PBEsol predicts that K<sub>2</sub>SrNiN<sub>6</sub>O<sub>12</sub> (Fm-3, cubic) (at 4.5 GPa) has a largest spin moment on one atom of 1.349 μB.
HSEsol predicts that TiMn2NbO8 (Cmmm) (remark: not the ground state; doubtful: differences from other cells or methods may come from unequal k-meshes, smearings or other settings) has a largest spin moment on one atom of 2.997 μB.
PBE predicts that GdSeS (P4/nmm, tetragonal) (applied [100]–[001] shear of +3.38%) has a largest spin moment on one atom of 6.729 μB, an energy relative to the unstrained cell of 2.820 meV/atom and a shear stress of 1.217 GPa.
PBEsol gives CdVO<sub>3</sub> (Cmcm, orthorhombic) (initial space group Cmc21) a largest spin moment on one atom of 0.965 μB and an energy relative to the Cmcm structure of 0.00 meV/atom.
mBJ gives iron orthotantalate (FeTaO<sub>4</sub>) (F222, orthorhombic) (uniaxial strain ε = +1.6% along [100]) a largest spin moment on one atom of 4.066 μB. When unstrained FeTaO4 (P42/mnm) is measured, the ordered moment is 2.96 μB (for Fe, 77 K).
r²SCAN gives LiTi<sub>2</sub>Ni<sub>6</sub>O<sub>13</sub> (R-3, rhombohedral) a largest spin moment on one atom of 1.160 μB.
PBEsol predicts that La<sub>2</sub>TiBiO<sub>6</sub> (R3, rhombohedral) (at 2 GPa) has a largest spin moment on one atom of 0.100 μB.
LDA gives Cs2KHoCl6 (Fm-3m) a largest spin moment on one atom of 3.809 μB.
r²SCAN predicts that Cs2V4O9 (P42/m) has a largest spin moment on one atom of 1.050 μB.
HSE06 gives K<sub>3</sub>NaCuCl<sub>6</sub> (R-3m, rhombohedral) a largest spin moment on one atom of 0.519 μB.
PBEsol gives a 2D form of VFeCl<sub>6</sub> a largest spin moment on one atom of 3.632 μB.
r2SCAN0 predicts that α′-NaV<sub>2</sub>O<sub>5</sub> (input structure: Pmmn, No. 59) has a largest spin moment on one atom of 0.669 μB.
PBE gives Zr<sub>4</sub>CoSb (P4/mcc, tetragonal) a largest spin moment on one atom of 0.000 μB.
optB88-vdW gives K<sub>2</sub>CuCl<sub>4</sub> (P4/mmm, tetragonal) (with the lattice vectors of K<sub>2</sub>PdCl<sub>4</sub>) a largest spin moment on one atom of 0.434 μB.
LDA predicts that lithium chromium titanium oxide (LiCrTiO<sub>4</sub>) (Imma, orthorhombic) (under biaxial strain of +0.8% in the (010) plane) has a largest spin moment on one atom of 2.436 μB.
PBE gives Cr<sub>3</sub>Zn<sub>9</sub>Tl (Fmm2, orthorhombic) a largest spin moment on one atom of 2.780 μB.
LDA (VWN) gives HfZr<sub>2</sub>MoO<sub>8</sub> (P-4m2, tetragonal) a largest spin moment on one atom of 1.392 μB.
PBE predicts that Hf<sub>2</sub>TiVO<sub>8</sub> (Cmm2, orthorhombic) has a largest spin moment on one atom of 0.912 μB.
PBE+U predicts that MgV<sub>2</sub>O<sub>4</sub> (I4<sub>1</sub>/a, tetragonal) has a largest spin moment on one atom of 1.900 μB. When MgV2O4 (tetragonally distorted spinel, I-4m2) is measured, the ordered moment is 0.47 μB (for V, neutron diffraction).
PBE gives CdMn3Te4 (P-3m1) a largest spin moment on one atom of 3.999 μB.
PBE gives CuInF<sub>4</sub> (Cmmm, orthorhombic) (applied [010]–[100] shear of +5.4%) a largest spin moment on one atom of 0.147 μB, an energy relative to the unstrained cell of 0.818 meV/atom and a shear stress of 0.329 GPa.
r²SCAN gives Ba2TiVS6 (P-3m1) (+2% biaxial strain in the (0001) plane) a largest spin moment on one atom of 0.549 μB.
PBE+U predicts that GdFeGe<sub>2</sub>O<sub>7</sub> (Cmme, orthorhombic) has a largest spin moment on one atom of 6.850 μB.
HSE06@PBE gives rhombohedral Ca2LaRuO6 (R-3) (at the lattice parameters of Ba2LaRuO6) a largest spin moment on one atom of 2.025 μB.